First-principles data

crystal; symmetry; system; functional; remark; result; experiment
AgGaSeTe; No. 156; under uniaxial strain of -2.4% in the [0001] direction; PBE+D3(BJ); -; "density of states within about 0.2 eV of the Fermi level 0.351 states/eV per atom; mean Fermi velocity 6.221 10⁵ m/s"; -
GaAl2; No. 139; pressurized to 5 GPa; WC; -; computed band gap 0.00 eV; -
ScZn2Te3F; No. 187; -; PET-MAD-S 1.6 (machine-learned potential); -; bulk modulus 68 GPa; -
WReO6; No. 123; -; LDA; -; density of states within about 0.2 eV of the Fermi level 0.165 states/eV per atom; -
ordered Mg0.4Zn0.6O; No. 160; (10-10) plane strained biaxially by -2%; PBEsol; -; "energy relative to the unstrained cell 5.850 meV/atom; mean in-plane stress, positive in tension -3.759 GPa"; -
NaBaLaTeO6; No. 216; -; r²SCAN+D4; doubtful; mean electron effective mass 5.26 electron masses; -
K2SnBr6; P21/c; -; r2SCAN; -; volume 33.6 Å³ per atom; -
AgCrO2; No. 166; lattice parameters set to NaCrO2 values; r2SCAN; -; largest spin moment on one atom 2.894 μB; -
Ag3In3SnSb; Pmm2; -; PBE+D3; -; density of states within about 0.2 eV of the Fermi level 0.371 states/eV per atom; -
ordered Sn0.125Ge0.125Si0.75; No. 1; ordered P1 structure with 56% unlike-atom pairs; PBE; -; "density 3.320 g/cm³; mean distance to the nearest neighbour 2.401 Å; lattice constant a 7.986 Å; lattice constant b 8.925 Å; lattice constant c 8.930 Å"; -
Al4ZrC4; P-3m1; at 12 GPa; r2SCAN; -; "lattice constant a 3.278 Å; lattice constant c 21.55 Å; density 4.095 g/cm³; mean distance to the nearest neighbour 2.002 Å; shortest distance from Al to its first shell of neighbours 1.879 Å; longest distance from Al to its first shell of neighbours 2.134 Å"; Al4ZrC4 (P-3m1) at ambient pressure: a = 3.325, c = 21.972 Å (X-ray powder diffraction)
ordered Sn0.375Si0.625; No. 6; -; SevenNet-l3i5 (machine-learned potential); -; elastic Debye temperature 296.8 K; -